Co₂FeAl (P4/mmm) by DFT-LDA => density of states within about 0.2 eV of the Fermi level 0.523 states/eV per atom, mean Fermi velocity 3.426 10⁵ m/s, spin polarisation near the Fermi level 1.00 %, largest spin moment on one atom 2.552 μB; vs experiment: CoFe0.5Al0.5 (Pm-3m): ordered moment 2.68 μB (film, 10 nm, for Fe, 300 K, XMCD sum rules)
Heusler Rh₂CuSn by r²SCAN => density of states within about 0.2 eV of the Fermi level 0.380 states/eV per atom, mean Fermi velocity 5.365 10⁵ m/s